Cs₂Hg₆S₇ [No. 102] | LDA | volume 25.8 Å³ per atom [observed: volume 27.62 Å³/atom (215 K, diffraction)]
zircon-type YAsO₄ | vdW-DF-cx | cell parameter a 7.058 angstrom | lattice constant c 6.298 angstrom [observed: a = 7.039, c = 6.272 Å (chernovite, single crystal)]
YbVO₄ [No. 141] | r²SCAN+D3 | volume 12.8 Å³ per atom [observed: volume 12.87 Å³/atom (diffraction)]
monoclinic HfO₂ [No. 14] | r²SCANh | calculated band gap 5.49 eV [observed: band gap 5.7 eV (monoclinic)]
hcp Ti | r2SCAN | volume 17.3 Å³ per atom [observed: volume 17.66 Å³/atom (diffraction)]
cubic BAs, at the r²SCAN equilibrium geometry | GLLB-SC | calculated minimum direct band gap 3.86 eV [observed: smallest direct gap 4.12 eV (298 K, ellipsometry)]
W18O49 [P2/m] | PBE+U | volume 13.8 Å³ per atom [observed: volume 13.13 Å³/atom (diffraction)]
PbBi₂S₄ [No. 62] | rVV10 | formation energy -0.48 eV per atom
delta-TiH2 [Fm-3m] | optB86b-vdW | cell parameter a 4.402 angstrom [observed: a = 4.44 Å (fcc)]
defect chalcopyrite CdGa₂S₄ [No. 82] | r²SCAN+D3 | formation energy -0.85 eV per atom
GdScS₃ [No. 62] | r²SCANh | volume 21.6 Å³ per atom [observed: volume 21.24 Å³/atom (diffraction)]
transjordanite (Ni₂P) | vdW-DF-cx | cell parameter a 5.826 angstrom | lattice constant c 3.331 angstrom [observed: a = 5.864, c = 3.385 Å (Fe2P type, 915 degrees noted beside entry)]
chalcopyrite CdGeP2 [I-42d] | RPBE | volume 23.8 Å³ per atom [observed: volume 22.15 Å³/atom (diffraction)]
enargite-type Cu₃PS₄ | BEEF-vdW | volume 18.1 Å³ per atom [observed: volume 17.52 Å³/atom (diffraction)]
ZrSeS [No. 156] | HSE06 | cell parameter a 3.736 angstrom | lattice constant c 6.802 angstrom
Li₂Pd₃B [No. 212] | SCAN | cell parameter a 6.739 angstrom [observed: a = 6.753 Å]